{"formula": "trigonal Cu2YBaGe2", "sg": "No. 164", "xc": "PET-OMat-S (machine-learned potential)", "bulk elastic modulus [GPa]": 62}
{"formula": "monoclinic In2ScGaN4", "sg": "No. 8", "case": "(100)-plane biaxial strain: -1%", "xc": "r2SCAN", "average volume per atom [A^3/atom]": 11.4}
{"formula": "zinc-blende SiGe", "case": "(111)-plane biaxial strain: +1.2%", "xc": "Tersoff (force field)", "E_strain [meV per atom]": 3.766, "average in-plane stress (tensile positive) [GPa]": 2.322}
{"formula": "tetragonal InAuRa2O4", "sg": "No. 123", "case": "+1.5% (110) biaxial strain, out-of-plane dimension fixed", "xc": "PBEsol", "frequency of the lowest Γ-point optical mode (negative values denote imaginary frequencies) [cm-1]": 50.24}
{"formula": "orthorhombic In4IrCoSr2", "sg": "No. 38", "xc": "vdW-DF2", "remark": "doubtful: it relaxed to a cell whose proportions differ from the given one's by over 8%", "heat of formation [eV/atom]": -0.30}
{"formula": "MgAu5Al", "sg": "P4/mmm", "xc": "PBEsol", "frequency of the lowest Γ-point optical mode (negative values denote imaginary frequencies) [cm-1]": 60.25, "basal-plane resistivity due to electron-phonon scattering at 300 K [micro-ohm cm]": 8.417, "c-axis ρe-ph at 300 K [micro-ohm cm]": 7.433, "electron-phonon coupling constant λ": 0.380, "mean free path le of conduction electrons at 300 K [nm]": 12.92}
{"formula": "orthorhombic WNbB", "sg": "No. 63", "xc": "r2SCAN", "electron-phonon coupling constant λ": 0.278, "mean free path le of conduction electrons at 300 K [nm]": 13.64}
{"formula": "tetragonal Sc2Se", "sg": "No. 139", "xc": "HISS", "computed VBM–CBM gap [eV]": 0.00}
{"formula": "cubic Rb2SCl6", "sg": "No. 225", "xc": "PBEsol", "heat of formation [eV/atom]": -1.12}
{"formula": "tetragonal Be2SeTe", "sg": "No. 122", "xc": "PBEsol", "remark": "without LO-TO splitting", "highest Γ-point phonon frequency [cm-1]": 571}
{"formula": "monoclinic Be4Li2NaKSbP3", "sg": "No. 8", "xc": "PBEsol", "Debye temperature derived from elastic moduli [K]": 411.6}
{"formula": "orthorhombic Ba4P2S", "sg": "No. 64", "xc": "r2SCAN", "CBM effective mass [m_e]": 0.27}
{"formula": "tetragonal In6Zr3HfMg2", "sg": "No. 107", "xc": "r2SCAN", "remark": "without LO-TO splitting", "highest Γ-point phonon frequency [cm-1]": 229}
{"formula": "Sc2CoGa", "sg": "P4/mmm", "xc": "PET-OMat-S (machine-learned potential)", "maximum zone-centre vibrational frequency of the computational cell [cm-1]": 275.5}
{"formula": "T2-MgAl2C2", "sg": "P-3m1", "xc": "OFR2", "average volume per atom [A^3/atom]": 11.4, "measured": "volume = 11.49 Å³/atom (298 K, diffraction)"}
{"formula": "YSc3Zn4", "sg": "P4/mmm", "xc": "r2SCAN", "basal-plane resistivity due to electron-phonon scattering at 300 K [micro-ohm cm]": 31.72, "c-axis ρe-ph at 300 K [micro-ohm cm]": 40.05, "electron-phonon coupling constant λ": 0.394, "mean free path le of conduction electrons at 300 K [nm]": 3.970}
{"formula": "monoclinic Ga2HgS2Se2", "sg": "No. 5", "xc": "PBEsol", "average volume per atom [A^3/atom]": 23.7}
{"formula": "monoclinic InNaCs2Cl4", "sg": "No. 10", "xc": "TASK", "hole eff. mass (directional harmonic avg.) [m_e]": 1.576}
{"formula": "CdS", "sg": "P42/mnm", "case": "-1.2% uniaxial strain along [110]", "xc": "r2SCAN", "remark": "without LO-TO splitting", "highest Γ-point phonon frequency [cm-1]": 314, "measured": "CdS (F-43m): highest zone-centre phonon = 246 cm⁻¹ (film, 4.1 nm, 100 K, in situ resonant Raman)"}
{"formula": "rhombohedral GaZr2C", "sg": "No. 160", "xc": "r2SCAN", "remark": "doubtful", "electrical resistivity at 300 K [micro-ohm cm]": 34.3}
{"formula": "rhombohedral WS2", "case": "uniaxially strained by -0.8% along [1-100]", "xc": "GFN1-xTB (tight binding)", "remark": "doubtful: it relaxed to a cell whose proportions differ from the given one's by over 8%; without LO-TO splitting", "highest Γ-point phonon frequency [cm-1]": 447, "measured": "WS2 (P63/mmc): highest zone-centre phonon = 438 cm⁻¹ (at 300 K, by infrared reflectance, on a pressed pellet)"}
{"formula": "Ni3Zn2Al", "sg": "Cmmm", "xc": "HSE06", "computed VBM–CBM gap [eV]": 0.00}
{"formula": "monoclinic CdSnS2", "sg": "No. 5", "xc": "PBEsol", "heat of formation [eV/atom]": -0.46}
{"formula": "cubic Mg7CaSe8", "sg": "No. 216", "xc": "HSE06", "computed VBM–CBM gap [eV]": 3.57}
{"formula": "tetragonal K2SeCl4", "sg": "No. 139", "xc": "vdW-DF2", "computed VBM–CBM gap [eV]": 1.77}
{"formula": "trigonal MoW3S2Se6", "sg": "No. 156", "xc": "HSE06+D3(BJ)", "computed minimum vertical band gap [eV]": 1.270}
{"formula": "tetragonal FeRb2Br4", "sg": "No. 139", "xc": "PBEsol", "remark": "not the ground state", "computed VBM–CBM gap [eV]": 0.00}
{"formula": "AlYSn2", "sg": "I4/mmm", "case": "on the lattice of MgYSn2", "xc": "PBEsol", "DOS near EF (about ±0.2 eV) [states/eV per atom]": 0.431, "average electron speed at the Fermi level [10⁵ m/s]": 7.546, "directionally averaged bare plasma frequency [eV]": 5.643, "basal-plane Drude plasma energy ħω_p [eV]": 6.041, "bare c-axis plasma frequency ωp,c [eV]": 4.748, "(ρλ)_avg over directions [10⁻¹⁶ Ω m²]": 13.75}
{"formula": "monoclinic NbTaSn2O7", "sg": "No. 8", "case": "uniaxially strained by +1% along [001]", "xc": "HSE06", "computed VBM–CBM gap [eV]": 2.61}
{"formula": "orthorhombic ZrS2", "sg": "No. 61", "xc": "r2SCAN", "frequency of the lowest Γ-point optical mode (negative values denote imaginary frequencies) [cm-1]": 64.96, "one-third of the trace of the high-frequency dielectric tensor": 10.79, "directionally averaged long-wavelength refractive index": 3.285, "measured": "ZrS2 (CdI2 type, P-3m1): electronic permittivity = 9.23 (in the basal plane, 298 K, infrared reflectance); ZrS2 (P-3m1): refractive index = 3.14 (at 589 nm, middle principal value)"}
{"formula": "trigonal Hf3S3SeTe2", "sg": "No. 157", "xc": "rVV10", "GH [GPa]": 21.03, "polycrystalline Young's modulus (Hill) [GPa]": 52.11, "elastic stiffness c11 [GPa]": 105.2, "elastic stiffness c12 [GPa]": 22.25, "elastic stiffness c13 [GPa]": 10.74}
{"formula": "monoclinic Zn2Ag2TeO6", "sg": "No. 12", "xc": "OFR2", "hole eff. mass (directional harmonic avg.) [m_e]": 1.609}